Simulation summary

Q: What does r2SCAN meta-GGA give for monoclinic NaFeNbS3 (sodium iron niobium sulfide) [P2_1/m]?
A: The volume per atom is 18.6 Å³/atom.

Task: estimate the r2SCAN meta-GGA result for monoclinic W2As3 (tungsten arsenide) [P2_1/m].
Answer: volume per atom 18.1 Å³/atom

Task: estimate the r2SCAN meta-GGA result for Ca3Mg3Ga8 [Immm].
Answer: volume per atom 20.6 Å³/atom

Task: estimate the r2SCAN meta-GGA result for orthorhombic SrRhC2 (strontium rhodium carbide) [Amm2].
Answer: volume per atom 15.6 Å³/atom

Q: What does r2SCAN meta-GGA give for rhombohedral Am6TeO12 [R-3]?
A: The volume per atom is 14.9 Å³/atom.

Q: What does r2SCAN meta-GGA give for tetragonal intermetallic Zr4CoAg [P4/mcc]?
A: The volume per atom is 19.9 Å³/atom.

Task: estimate the r2SCAN meta-GGA result for Th6C3N2H [C2/m].
Answer: volume per atom 18.2 Å³/atom

Q: What does r²SCAN+U give for monoclinic NiMoO4·H2O [C2/c]?
A: The volume per atom is 11.5 Å³/atom.

Q: What does r2SCAN meta-GGA give for rhombohedral intermetallic Fe5Co2 [R-3m]?
A: The volume per atom is 11.5 Å³/atom.

Experimentally, GaN (P63mc) has a volume of 11.52 Å³/atom (diffraction).
Task: estimate the r2SCAN meta-GGA result for GaN [P42/mnm].
Answer: volume per atom 11.9 Å³/atom

Q: What does r²SCAN+rVV10 give for Ca3GaBi3 [Pnma]?
A: The volume per atom is 30.7 Å³/atom.

Task: estimate the r²SCAN+U+rVV10 result for monoclinic TlAgMnCl4 (thallium silver manganese chloride) [P2_1/m].
Answer: volume per atom 25.8 Å³/atom